Within DFT (r2SCAN), CsHF (C2/m) (+0.75% uniaxial strain along [100]) (remark: without LO-TO splitting) is found to have an ω_max(Γ) of 4234 cm^-1. Within DFT (r2SCAN), NbSiSb (P4/nmm, No. 129) is found to have a unit cell dimension a of 3.654 angstrom, a c of 8.217 angstrom, a ρ_calc of 7.347 g/cm3 and a mean nearest-neighbor separation of 2.703 angstrom. Within DFT-LDA, B2AsP (Cm, No. 8) is found to have a mean atomic volume of 12.3 Å^3/atom. Within MACE-MPA-0+D3(BJ) (machine-learned potential), ordered Mg0.5Cd0.25Zn0.25Te0.5Se0.5 (Pmm2, No. 25) is found to have a mean atomic volume of 29.0 Å^3/atom. Within hybrid DFT (HSE06), TaSi (I41md) (on the lattice of TaAs) is found to have a computed E_gap of 0.00 eV. ordered AlZr0.5Ti0.5 (P4mm, No. 99) was studied in DFT (r2SCAN), where its D(E) averaged from about 0.2 eV below to about 0.2 eV above E_F equals 0.810 states/eV per atom, its average band velocity magnitude at E_F equals 3.326 10⁵ m/s, its unscreened plasma energy averaged over polarisation directions equals 4.226 eV, its free-carrier plasma energy in the ab plane equals 4.774 eV, its Drude plasma energy ħω_p along the c axis equals 2.830 eV and its directionally averaged resistivity–mean free path product equals 11.52 10⁻¹⁶ Ω m². Zr4CSb2P (P-3m1, No. 164) was studied in rVV10, where its computed E_gap equals 0.00 eV. In2AlP2As (I-4m2, No. 119) (under biaxial strain of -0.8% in the (001) plane) was studied in DFT (r2SCAN), where its relative change in the (001) interplanar spacing equals 0.853 %. Sc2TiSnN (P4/mmm, No. 123) was studied in DFT (PBEsol) (remark: without LO-TO splitting), where its ω_max(Γ) equals 541 cm^-1. Within DFT (PBEsol), Al5P3As2 (R3m) is found to have a minimum optical phonon frequency ω_min at the Γ point (imaginary modes negative) of 54.87 cm^-1, a mean electronic dielectric constant ε_∞ of 8.758, an isotropic average of the lattice thermal conductivity tensor at 300 K of 40.44 W m⁻¹ K⁻¹, a phonon thermal conductivity perpendicular to the c-axis at 300 K of 48.02 W m⁻¹ K⁻¹, an average κ_L at 300 K (isotopically pure) of 40.44 W m⁻¹ K⁻¹ and an isotropically averaged refractive index n(λ → ∞) of 2.959. Within DFT (r2SCAN), Sc3NiZn2 (P4/mmm, No. 123) is found to have a formation energy per atom of -0.44 eV/atom. NbZn2 (Immm, No. 71) (same cell size and shape as NbPd2) was studied in HSE03, where its computed E_gap equals 0.00 eV. Within DFT (PBEsol), MgNaAgSnS4 (I-4, No. 82) is found to have a formation energy per atom of -0.75 eV/atom. ordered Sr0.75Ca0.25O (Pm-3m, No. 221) was studied in DFT (PBEsol), where its mean atomic volume equals 16.2 Å^3/atom. Within hybrid DFT (HSE06), Ti3C2N (I4/mmm, No. 139) is found to have a second-order elastic constant C33 of 594.9 GPa, a second-order elastic constant C44 of 230.8 GPa, a Hill-averaged Poisson ratio of 0.187, a polycrystalline longitudinal sound velocity of 10.76 km s⁻¹, a S-wave velocity of the polycrystalline material of 6.679 km s⁻¹ and a Debye temperature from elastic constants of 1027 K. Within rev-vdW-DF2, Sc4IrZn3 (P4/mmm, No. 123) is found to have a D(E) averaged from about 0.2 eV below to about 0.2 eV above E_F of 0.697 states/eV per atom. Within hybrid DFT (HSE06), Ti4AlGe (I422, No. 97) is found to have a second-order elastic constant C33 of 298.1 GPa, a second-order elastic constant C44 of 109.5 GPa, a Hill-averaged Poisson ratio of 0.236, a polycrystalline longitudinal sound velocity of 7.140 km s⁻¹, a S-wave velocity of the polycrystalline material of 4.199 km s⁻¹ and a Debye temperature from elastic constants of 545.7 K. Sc2ZnAl (P4/mmm, No. 123) (under biaxial strain of +3% in the (110) plane) was studied in SG4, where its mean atomic volume equals 19.4 Å^3/atom. Within r2SCAN+D3(BJ), FeO4 (I-42m, No. 121) (at 6 GPa) (remark: without LO-TO splitting) is found to have an ω_max(Γ) of 1011 cm^-1. Zr6InGa (Pm-3) was studied in mBEEF, where its mean atomic volume equals 21.4 Å^3/atom. Within DFT (PBEsol), V2Pd (P4/nmm) is found to have a D(E) averaged from about 0.2 eV below to about 0.2 eV above E_F of 0.889 states/eV per atom, a G_Hill of 56.27 GPa, a Hill Young's modulus E_H of 154.4 GPa, a second-order elastic constant C11 of 279.5 GPa, a second-order elastic constant C12 of 158.8 GPa and a second-order elastic constant C13 of 169.2 GPa. MnFe2Pb3 (Cmmm, No. 65) was studied in MS1 (remark: doubtful: it includes the strain energy of another functional's geometry), where its formation energy per atom equals 0.18 eV/atom. zinc-blende ZnS (under uniaxial strain of -3% in the [001] direction) was studied in Stillinger-Weber (force field), where its E_strain equals 3.056 meV/atom and its uniaxial stress (+ tensile, − compressive) equals -1.655 GPa. Within DFT (PBEsol), PtS2 (Fd-3m) (remark: without LO-TO splitting) is found to have an ω_max(Γ) of 348 cm^-1. In experiments on PtS2 (P-3m1), the highest zone-centre phonon is 343 cm⁻¹ (film, Raman).